Computed values

Within DFT (r2SCAN), the point defect V_Rh× in BaCaGe₂Rh₂ [P4mm] (24-atom supercell, referenced to the pure elements) is found to have a defect formation energy of 2.18 eV.
Within hybrid DFT (HSE06), CoGa₄Ir₂ [R3̄m] is found to have a near-Fermi-level density of states (DOS, window half-width ≈ 0.4 eV) of 0.395 states/eV per atom.
A 2D form of I₃Y [R3̄] (number of layers: 1) was studied in r2SCAN+rVV10, where its theoretical minimum vertical band gap equals 3.534 eV.
Within DFT (r2SCAN), CrMn₄O₈ [C2/m] (remark: not the ground state) is found to have a near-Fermi-level density of states (DOS, window half-width ≈ 0.4 eV) of 0.185 states/eV per atom, a spin polarization P close to the Fermi level of 13.20 % and a largest atomic spin magnetic moment of 4.243 Bohr magnetons.
Within hybrid DFT (HSE06), CGa₆Hf₁₀ [P3̄1m] is found to have a near-Fermi-level density of states (DOS, window half-width ≈ 0.4 eV) of 0.497 states/eV per atom.
Within DFT (r2SCAN), a neutral Ga-on-Ag antisite (next to 10 Ag and 2 Ga) in Ag8Ga [I4/mmm] (27-atom cell) is found to have a mean radial displacement of the defect's first coordination shell (positive outward) of -0.007 Å and a maximum host-atom displacement of 0.048 Å.
Within HISS, Al₂CY₆(1 1 1) [Fm3̄m] (t_film = 5.5 Å) (remark: doubtful: it includes the strain energy of another functional's geometry) is found to have a surface energy σ of 1.09 J/m2.
The point defect V_Pt× in IrLa₈Pt₂Ru [P2/m] (calculated in a cell of 24 atoms) was studied in DFT (PBEsol), where its near-Fermi-level density of states (DOS, window half-width ≈ 0.4 eV) equals 1.154 states/eV per atom.
Within PET-OMAD-S (machine-learned potential), Cs₂I₄Mg [I4/mmm] is found to have an enthalpy of formation of -1.48 eV/atom.
Within r2SCAN+SOC, AlCsH₂(1 0 0) [Cmcm] (t_film = 5.9 Å) is found to have a conduction band minimum below the vacuum level of 0.83 eV.
Hf₅Rh₄Ru [P4/mmm] was studied in DFT (r2SCAN), where its near-Fermi-level density of states (DOS, window half-width ≈ 0.2 eV) equals 0.689 states/eV per atom.
Within DFT (PBEsol), the point defect Mg_Pd in beta-CuPd (12.5% Mg-doped) is found to have a near-Fermi-level density of states (DOS, window half-width ≈ 0.4 eV) of 0.399 states/eV per atom.
Rb3TeF [Pm-3m] was studied in DFT (PBEsol), where its V/N equals 32.8 A^3/atom.
Co₇Nb₂(0 0 1) [C2/m] (t_film = 5.8 Å) was studied in HSE03 (remark: doubtful), where its workfunction equals 4.58 eV.
Within DFT (r2SCAN), Cl substituting for Se (next to 1 Ca and 5 La) in CaLa4Se5 [I4/m] (1 in 15) is found to have a near-Fermi-level density of states (DOS, window half-width ≈ 0.4 eV) of 0.537 states/eV per atom.
Within r2SCAN+SOC, the point defect Pd_Ta× in CPdTa₂ [R3̄m] (28-atom supercell, referenced to the pure elements) is found to have a defect formation energy of 1.83 eV.
Ag₃F₇Mn(0 1 0) [Cm] (t_film = 3.5 Å) was studied in HSE03 (remark: doubtful: this k-mesh is coarse for a metal), where its conduction band minimum below the vacuum level equals 4.57 eV.
Within BEEF-vdW, the point defect Cd_Zr in zircon (O₄SiZr) (substituted fraction x = 1/6) (remark: doubtful: it includes the strain energy of another functional's geometry) is found to have a substitution energy of 11.49 eV.
Al2In2BN2As3 [Pm] was studied in DFT (PBEsol), where its calculated density equals 5.194 g cm⁻³, its nearest-neighbor distance averaged over all atoms equals 2.065 Å, its cell length a equals 6.283 Å, its length of lattice vector b equals 3.574 Å, its c equals 15.69 Å and its conventional unit cell angle β equals 96.89 degrees.
Within mBEEF, Ga5AlP2As4 [Cm] is found to have a theoretical VBM–CBM gap of 1.49 eV.
A sheet of BiSbSeTe2 [R3m] (2 layers) was studied in PBEsol+D3(BJ), where its theoretical minimum vertical band gap equals 0.556 eV.
Nb5Te4 [I4/m] was studied in DFT (r2SCAN), where its cell length a equals 10.37 Å and its c equals 3.707 Å. Measurements on it find a = 10.231, c = 3.719 Å (diffraction).
Cs₃KN₈V₄ [P4̄m2] was studied in OFR2, where its conduction-band effective mass equals 0.23 m_e.
AuCuSn(1 0 0) [I4/mmm] (t_film = 4.1 Å) was studied in DFT (PBEsol) (remark: doubtful), where its near-Fermi-level density of states (DOS, window half-width ≈ 0.2 eV) equals 0.419 states/eV per atom.